The (101) surface of BaFe2P2 (space group I4/mmm) (14.5 Å film) was studied in PBEsol (remark: doubtful), where its E$_{surf}$ equals 1.64 J m⁻².
Within PBEsol, KAgSb$_{2}$S$_{4}$ (space group C2) (remark: doubtful) is found to have a mean high-frequency relative permittivity of 8.673 and a n$_{∞}$ (orientational average) of 2.945.
Within r2SCAN, neutral antisite Cd on the Te sublattice (Cd$_{\mathrm{Te}}$) (next to 3 Mg and 1 Zn) in MgCdZnTe$_{3}$ (space group P3m1) (24-atom cell) is found to have a calculated largest energy gap near the Fermi level of 1.020 eV and a calculated HOMO-LUMO energy gap ΔE$_{HL}$ of 0.000 eV.
Within r2SCAN, the (010) surface of NaCdSb (space group Pnma) (11.8 Å film) is found to have an electron affinity χ of 3.47 eV.
Within r2SCAN, Al substituting for Zn in CdZnSSe (space group Pmm2) (under +0.75% of biaxial strain in the (100) plane ({100} on the underlying tetragonal axes), 1 in 8) is found to have a calculated largest energy gap near the Fermi level of 1.470 eV and a calculated HOMO-LUMO energy gap ΔE$_{HL}$ of 0.000 eV. Experiment gives Cd0.5Zn0.5S0.5Se0.5 (wurtzite, P63mc) a band gap of 2.45 eV (film, 300 K, optical transmission).
Within PBEsol, Hf$_{2}$GeSiO$_{8}$ (space group Pm) is found to have a formation energy from the elements of -2.84 eV/atom.
The (10-10) surface of ZnAl2 (space group P-3m1) (12.1 Å film) was studied in PBEsol, where its E$_{surf}$ equals 1.00 J m⁻².
Within PET-OMat-S (machine-learned potential), a Si atom occupying an Al lattice site (Si$_{\mathrm{Al}}$) (site 1 of 2) in Ga$_{3}$Al$_{2}$N$_{5}$ (space group Cm) (1 in 6) is found to have a substitution energy of 0.86 eV.
Within HSE06@PBE, SnSi$_{2}$Ge$_{3}$(100) (space group I$\bar{4}$m2) (8.2 Å film, hydrogen-capped) is found to have a calculated direct band gap of 1.487 eV.
Within vdW-DF, CoNi$_{2}$(0001) (space group P$\bar{3}$m1) (12.0 Å film) is found to have a DOS near E$_{F}$ (about ±0.2 eV) of 1.269 states/eV per atom, a spin polarization near E$_{F}$ of -75.75 % and a max. atomic spin moment m$_{s}$ of 1.690 μB.
Within PBEsol+D3(BJ), Mg$_{3}$Zn$_{2}$O$_{5}$(001) (space group Immm) (15.0 Å film) is found to have an ionization energy of 4.30 eV.
A 2D form of AlB$_{3}$N$_{4}$ was studied in LDA, where its max. Γ phonon freq. (computed cell) equals 1288 cm⁻¹.
A Ge atom occupying an In lattice site (Ge$_{\mathrm{In}}$) in InGaPAs (space group P3m1) (1 in 9) was studied in PET-OMat-S+D3(BJ) (machine-learned potential), where its substitution energy equals 0.59 eV.
NaGaSi$_{2}$O$_{6}$ (space group C2/c) was studied in PBE, where its average volume per atom equals 10.9 Å³/atom. When it is measured, the volume is 10.41 Å³/atom (190 K, diffraction).
A (001)-cut slab of MnO (about 11 Å thick) was studied in PBEsol (remark: not the ground state), where its net magnetization equals 2.35 μ_B/atom.
In$_{2}$Ga$_{3}$AlP$_{6}$ (space group Cm) was studied in MACE-MPA-0 (machine-learned potential), where its formation energy from the elements equals -0.37 eV/atom.
An Al atom occupying a Pb lattice site (Al$_{\mathrm{Pb}}$) in Sn$_{3}$PbSe$_{4}$ (space group Pm$\bar{3}$m) (1 in 4) was studied in r2SCAN (remark: doubtful: the moment doesn't fit the electron count, so bands are partly filled on this k-mesh), where its calculated HOMO-LUMO energy gap ΔE$_{HL}$ equals 0.000 eV.
Within MACE-MPA-0 (machine-learned potential), the (110) surface of ZnTe (space group F-43m) (6.6 Å film) is found to have an E$_{surf}$ of 0.21 J m⁻². In experiments on it, the surface energy is 0.56 J/m² ((110) face, fracture energy, fracture experiments).
Within PBE, CsI$_{3}$(001) (space group Pnma) (15.1 Å film) (remark: doubtful: it includes the strain energy of another functional's geometry) is found to have an E$_{surf}$ of 0.06 J m⁻².
A 2D form of 2H-WTe$_{2}$ (space group P6$_{3}$/mmc) (3 layers) was studied in HSE06@PBE, where its electron affinity χ equals 3.42 eV.
A Ga atom occupying a Zn lattice site (Ga$_{\mathrm{Zn}}$) in PdZnAl$_{4}$ (space group I422) (1 in 4) was studied in LDA (remark: doubtful: it includes the strain energy of another functional's geometry), where its substitution energy equals 0.11 eV.
Within LDA, MoSi2-type Hf$_{2}$Cu(110) (space group I4/mmm) (6.6 Å film) is found to have an E$_{surf}$ of 2.22 J m⁻².
Within PBEsol, In$_{2}$GaSb$_{3}$(11$\bar{2}$0) (space group P3m1) (4.5 Å film) is found to have an average nearest-neighbor distance of 2.701 Å, a geometric slab thickness excluding atomic radii of 3.043 Å and a separation of the closest pair of atoms of 2.608 Å.
An O atom occupying a N lattice site (O$_{\mathrm{N}}$) (next to 1 Ge and 3 Zn) in ZnGeN$_{2}$ (space group P3m1) (1 in 18) was studied in PBE, where its a equals 3.234 Å, its unit-cell parameter c equals 5.348 Å, its mean distance between the dopant and its 4 nearest neighbours equals 2.046 Å and its atomic volume change ΔΩ/Ω$_{0}$ equals 1.113 %.